Simulation summary

Formula	Symmetry	System	Theory	Remark	Result	experiment
monoclinic NbW2Mo	Pm	uniaxial [100] strain of -0.75%	r²SCAN	-	longest distance from Mo to its first shell of neighbours 2.797 Å; mean transverse strain 0.254 %	-
tetragonal KMgScN2	P-4m2	-	AM05	-	hole mass (harmonic mean over directions) 1.637 m_e; shear modulus (Hill average) 22.74 GPa; Young's modulus (Hill average) 59.27 GPa; elastic constant C11 125.4 GPa; elastic constant C12 60.44 GPa	-
rutile germanium(IV) oxide	P4_2/mnm	uniaxial [001] strain of -0.75%	GW (G₀W₀@PBEsol)	-	calculated smallest direct gap 3.773 eV	unstrained GeO2 (rutile, P42/mnm): band gap 4.68 eV
trigonal Zr3V2S2Se8	P3m1	-	LDA	-	net magnetic moment 0.1 μB per atom	-
rutile hafnium(IV) oxide	-	-	MACE-MPA-0 (machine-learned potential)	without LO-TO splitting	highest zone-center phonon frequency 749 cm⁻¹	HfO2 (P21/c): highest zone-centre phonon 773 cm⁻¹ (Raman scattering)
hexagonal indium metal (In)	P6/mmm	-	PBE	-	volume 28 Å³ per atom	In (I4/mmm): volume 25.49 Å³/atom (diffraction)
rhombohedral Ta2CGe	R-3m	-	r²SCAN	-	density of states within about 0.2 eV of the Fermi level 0.557 states/eV per atom; mean Fermi velocity 5.828 10⁵ m/s	-
monoclinic W3Ge2Si4	Cm	at 2 GPa	PBEsol	-	density of states within about 0.2 eV of the Fermi level 0.118 states/eV per atom	-